Calculated properties

At the MACE-MPA-0 (machine-learned potential) level, Cr2 Ni3 Zn1 (space group P4/mmm) shows a frequency of the lowest Γ-point optical mode (negative values denote imaginary frequencies) of 58.69 1/cm. At the r2SCAN level, Ba1 Bi1 Na1 O6 Zr1 (space group P4$_{2}$/mmc) (remark: doubtful) shows a conduction-band effective mass of 0.34 m0. At the PBEsol level, C1 Ta1 V1 (space group P3m1) shows an E$_{form}$ of -0.54 eV atom⁻¹. According to GW (G₀W₀@PBEsol), C2 Pb1 Si1 (space group P3m1) (-2% (0001) biaxial strain) has a theoretical bandgap of 1.00 eV. At the SevenNet-0 (machine-learned potential) level, ordered In$_{0.5}$Ga$_{0.5}$N (space group P$\bar{4}$m2) (-3% (001) biaxial strain) shows an energy difference ΔE with respect to the unstrained lattice of 14.05 meV atom⁻¹ and an average in-plane stress (tensile positive) of -5.532 GPa. At the MACE-MPA-0 (machine-learned potential) level, Ca1 Mg1 O8 Pt6 (space group Pm$\bar{3}$) shows a G$_{VRH}$ of 35.49 GPa, a Young's modulus (Voigt–Reuss–Hill average) of 99.87 GPa, a c$_{11}$ of 258.7 GPa, a c$_{12}$ of 139.0 GPa and a c$_{44}$ of 24.66 GPa. According to WC, Mg1 Zr1 (space group P4/mmm) (lattice fixed to that of PdMg) (remark: without LO-TO splitting) has a maximum zone-center phonon frequency (no LO-TO splitting) of 405 1/cm. At the PBE level, ordered AgBr$_{0.5}$I$_{0.5}$ (space group C2/m) shows a m$_{h}$* (harmonic average over directions) of 0.543 m0. According to PBEsol, Bi2RuVO6 (space group P4/mmm) (at 12 GPa) has a mean atomic volume of 11.2 Å3/atom. According to r2SCAN, Ge1 Si1 W1 (space group P3$_{2}$12) (-1.5% [0001] uniaxial strain) has an energy difference ΔE with respect to the unstrained lattice of 3.251 meV atom⁻¹ and an applied uniaxial stress (σ > 0 for tension) of -5.002 GPa. According to MACE-MPA-0 (machine-learned potential), O6 Pb1 Sn2 Sr1 (space group P4/mmm) has a frequency of the lowest Γ-point optical mode (negative values denote imaginary frequencies) of -95.81 1/cm. At the PBE+D3(BJ) level, Ga4Se3S (space group P-6m2) shows an average nearest-neighbor distance of 2.435 Å, a unit cell dimension a of 3.727 Å and an avg. NN distance at the Ga site (4 neighbors) of 2.443 Å. According to GW (G₀W₀@PBE), Pt1 S4 Sn1 (space group P2/m) has a theoretical E$_{g}$ (direct) of 1.837 eV. According to PBEsol, ordered Ta$_{0.5}$Nb$_{0.5}$P (space group Pc) (Pc chemical order, 38% hetero-pairs) has an E$_{form}$ of -1.07 eV atom⁻¹. At the r2SCAN level, Nb1 Se2 Te2 W1 (space group P3m1) (remark: doubtful: it includes the strain energy of another functional's geometry) shows an E$_{form}$ of -0.53 eV atom⁻¹. At the SCAN level, Cr1 N2 Ta1 (space group P3m1) (NM calculation) (remark: doubtful: it includes the strain energy of another functional's geometry) shows an energy relative to the FM-initialized state of 325.9 meV per Cr atom. According to PBEsol, Y2Ni8GaAl (space group Cmmm) (+1% biaxial strain in the (010) plane) has a distance from Al to its farthest first-shell neighbor of 2.440 Å and a (010) out-of-plane strain of -0.802 %. According to PBEsol, Al1 B1 N2 (space group P3m1) (remark: without LO-TO splitting) has a maximum zone-center phonon frequency (no LO-TO splitting) of 1140 1/cm. At the vdW-DF-cx level, ordered BaZrSe$_{1.5}$Te$_{1.5}$ (space group Amm2) shows a theoretical bandgap of 0.00 eV. At the vdW-DF level, ordered Sn$_{0.1}$Ge$_{0.7}$Si$_{0.2}$ (space group R3m) (remark: doubtful: it includes the strain energy of another functional's geometry) shows an E$_{form}$ of 0.08 eV atom⁻¹. At the PBEsol level, ordered CdW$_{0.5}$Mo$_{0.5}$O$_{4}$ (space group P2) shows an E$_{form}$ of -1.84 eV atom⁻¹. At the PBE+U level, La2FeAlO6 (space group Fm-3m) (at 12 GPa) shows a theoretical bandgap of 2.36 eV. At the r2SCAN level, Nb2 P3 Ta1 (space group P$\bar{6}$m2) shows a compression modulus of 198 GPa. According to r2SCAN, cubic LaAlO3 (space group Pm-3m) has a mean atomic volume of 10.9 Å3/atom. Experimentally, LaAlO3 (Pm-3m) has a volume of 11.08 Å³/atom (diffraction). At the HSE06@PBE level, a sheet of Sb2O2ClBr shows a theoretical E$_{g}$ (direct) of 2.862 eV. According to MACE-MPA-0 (machine-learned potential), C1 Ni3 Zn1 (space group Pm$\bar{3}$m) (+1% (001) biaxial strain) has a mean atomic volume of 10.7 Å3/atom. At the r2SCAN level, ordered Sc$_{0.8}$In$_{0.2}$N (space group R$\bar{3}$m) (+3% (0001) biaxial strain) shows a mean atomic volume of 12.2 Å3/atom. According to PET-MAD-S 1.6 (machine-learned potential), Cs2 F6 Pb1 (space group Fm$\bar{3}$m) (lattice fixed to that of Cs$_{2}$GeF$_{6}$) has a polycrystalline P-wave velocity of 2.838 km s⁻¹, a transverse sound velocity v$_{t}$ of the polycrystalline aggregate of 1.692 km s⁻¹ and a Debye temperature from elastic constants of 205.1 K. At the WC level, C1 In2 K1 Sb1 (space group P4mm) shows a theoretical bandgap of 0.00 eV. At the PET-OMAD-S (machine-learned potential) level, As1 B2 Sb1 (space group P3m1) (-1.6% (0001) biaxial strain) (remark: without LO-TO splitting) shows a maximum zone-center phonon frequency (no LO-TO splitting) of 662 1/cm. At the r2SCAN level, Si1 Ti1 (space group Cmmm) shows a unit cell dimension a of 3.651 Å, a lattice parameter b of 4.144 Å, a lattice constant c of 3.808 Å, a density ρ of 4.378 g/cm^3 and an average nearest-neighbor distance of 2.638 Å. In the lab, Si1 Ti1 (FeB type, Pnma) shows a density of 4.34 g/cm³. At the PBE+U level, La3 Ni1 O6 (space group Cmc2$_{1}$) shows a net spin moment of 0.30 Bohr magnetons per atom.